Simulation summary

Calculations on MoW3S2Se6 in Pm (uniaxial strain ∥ [010]: +1.5%) with PBE+D3(BJ) yield a volume of 19.4 Å³ per atom. With GGA-PBE, we obtain for NbScN2O in Cmmm (uniaxial strain ∥ [010]: +2%) a computed smallest direct gap of 1.667 eV. With GGA-PBE, we obtain for SnHfS4 in Cmmm (1.5 GPa) a density of states within about 0.2 eV of the Fermi level of 0.070 states/eV per atom. With revTPSS, we obtain for Mo2Nb in I4/mmm a formation energy of -0.10 eV per atom. With GGA-PBE, we obtain for Co10LaNd in Pmmm (biaxially strained by -0.5% in the (100) plane) (remark: doubtful) a density of states within about 0.4 eV of the Fermi level of 2.225 states/eV per atom and a spin polarisation near the Fermi level of -14.40 %. With GGA-PBE, we obtain for CoPd2PtSi4 in Pm a formation energy of -0.57 eV per atom. With GFN1-xTB (tight binding), we obtain for PbSi3C4 in R3m a density of states within about 0.2 eV of the Fermi level of 0.348 states/eV per atom. Calculations on AlFe2B2 in Cmmm (biaxially strained by -1% in the (100) plane) with GGA-PBE yield a lattice constant a of 2.933 Å, a lattice constant b of 10.91 Å, a lattice constant c of 2.824 Å, a density of 5.890 g/cm³, a mean distance to the nearest neighbour of 2.006 Å and a shortest distance from Al to its first shell of neighbours of 2.252 Å. Measurements on AlFe2B2 (Cmmm) find a = 2.917, b = 11.033, c = 2.866 Å (single crystal, 293 K, single-crystal X-ray diffraction, on the paper's own axes). With r²SCAN, we obtain for Sr2HfZrO6 in I4/m a computed band gap of 4.44 eV. Calculations on Cs4Mn3NiF12 in R-3m with PBE+U yield a largest spin moment on one atom of 4.670 μB. Calculations on GaFe2InO6 in P-3m1 (biaxially strained by +1.5% in the (10-10) plane) with GGA-PBE yield a largest spin moment on one atom of 3.598 μB, an energy relative to the unstrained cell of 2.704 meV/atom and a mean in-plane stress, positive in tension of 2.609 GPa. With PET-OMAD-S (machine-learned potential), we obtain for PbMgSSe in R3m a formation energy of -0.92 eV per atom. Calculations on SrGeCO in P3m1 with GGA-PBEsol yield a density of 4.876 g/cm³, a mean distance to the nearest neighbour of 2.040 Å, a lattice constant a of 3.473 Å, a lattice constant c of 6.138 Å and a mean distance from the Ge site to its 4 nearest neighbours of 2.018 Å. Calculations on anatase titania in I41/amd (biaxially strained by +1.5% in the (100) plane) with r²SCAN yield a lattice constant c of 9.727 Å, a density of 3.813 g/cm³, a mean distance to the nearest neighbour of 1.933 Å, a shortest distance from Ti to its first shell of neighbours of 1.920 Å, a longest distance from Ti to its first shell of neighbours of 2.032 Å and a strain normal to the (100) plane of -1.274 %. In the lab, unstrained TiO2 (anatase, I41/amd) shows a = 3.784, c = 9.507 Å and a density of 3.893 g/cm³ (298 K, X-ray diffraction). Calculations on ordered Ga0.5Al0.5N in P3m1 with GGA-PBEsol yield a volume of 10.9 Å³ per atom. Calculations on NiPtCo2 in Cmmm (uniaxial strain ∥ [001]: -0.75%) with GGA-PBEsol yield a volume of 11.7 Å³ per atom. Calculations on Zn2CdMg3O6 in P3m1 with AM05 (remark: doubtful: it includes the strain energy of another functional's geometry) yield a formation energy of -1.94 eV per atom. Calculations on ordered Ge1.5Si1.5N4 in Imm2 (+1.5% shear, axes [001] and [010]) with PBE+D3 yield a mean electron effective mass of 0.36 electron masses. Calculations on α-quartz SiO2 in P3121 (-2% biaxial strain in the (0001) plane) with GGA-PBE yield a strain normal to the (0001) plane of 0.386 %. With GW (G0W0 from PBE), we obtain for cubic perovskite lanthanum aluminum oxide a computed smallest direct gap of 4.976 eV. In experiments on LaAlO3 (perovskite, R-3c), the band gap is 5.6 eV. With LDA, we obtain for AlBN2 in Amm2 (at 1.5 GPa) a hole mass (harmonic mean over directions) of 1.557 m_e. With GGA-PBE, we obtain for Sn2Ge2SeTe3 in Cm (uniaxial strain ∥ [001]: -0.8%) a lattice constant a of 7.738 Å, a lattice constant b of 4.321 Å, a lattice constant c of 14.40 Å, a density of 5.950 g/cm³, a mean distance to the nearest neighbour of 2.849 Å and a shortest distance from Te to its first shell of neighbours of 2.872 Å. Calculations on Au (gold) in Im-3m with GGA-PBE (remark: doubtful) yield a volume of 18.0 Å³ per atom. As measured, Au (Fm-3m) has a volume of 16.88 Å³/atom (293 K, diffraction). Calculations on VMoC2 in R-3m with GGA-PBEsol (remark: without LO-TO splitting) yield a highest zone-center phonon frequency of 713 cm⁻¹.